Computed values

When Ti3Sc3N5 (No. 14) is calculated with r²SCAN, the bulk modulus is 208 GPa.

We ran r2SCAN+rVV10 on InGa3Se5 (P1) and found that its shear modulus is 15 GPa and its Young's modulus is 38 GPa.

We ran r²SCAN on the (510) Sr5Ge2 surface (No. 15) and found that its surface energy is 0.56 J/m2.

When Cu2Se (C2/c) is calculated with r²SCAN, the magnetic moment is 0.00 μB/atom.

When lanthanum pyrosilicate (No. 12) is calculated with HSE06, the calculated band gap is 6.23 eV.

When the (10-1) AlCo2Ti2Si surface (No. 11) is calculated with r²SCAN, the surface energy is 2.04 J/m2.

We ran r²SCAN on the (001) surface of LaRuSnH (Pnma) and found that its adsorption energy of whole N2 in r2SCAN is -0.25 eV.

When Ni2ZnGe (Fm-3m) is calculated with PBEsol, the shear modulus is 42 GPa and the Young's modulus is 117 GPa.

When a neutral Hg vacancy in LiHg2InTe4 (I-4) (Hg-rich) is calculated with r2SCAN+rVV10, the formation energy is 1.80 eV.

We ran r²SCAN on Pt6CoHf (No. 225) and found that its formation energy is -0.60 eV/atom.

When delafossite AgInO2 (R-3m) is calculated with HSE06, the volume is 14.8 Å³/atom. As measured, it has a volume of 14.63 Å³/atom (diffraction).

When Rh2Tm3Ge2 (No. 57) is calculated with r²SCAN, the formation energy is -1.04 eV/atom.

We ran r²SCAN on Mn3Ni8Ga5 (Pm-3m) and found that its largest atomic moment is 3.68 μB, its magnetisation is 0.85 T, its size of the spin polarisation at Fermi level is 47 % and its lead of parallel spins over the best other order is 58 meV per magnetic atom.

When Ag31Cu(SO4)8Te8 (R3) is calculated with r²SCAN, the shear modulus is 16 GPa and the Young's modulus is 43 GPa.

When In2RaTe4 (No. 97) is calculated with r2SCAN+rVV10, the volume is 38.9 Å³/atom.

We ran r²SCAN on InPdDy (No. 189) and found that its density is 9.86 g/cm³, its energy above competing phases is -39 meV/atom and its states at Fermi level is 0.79 per eV per atom.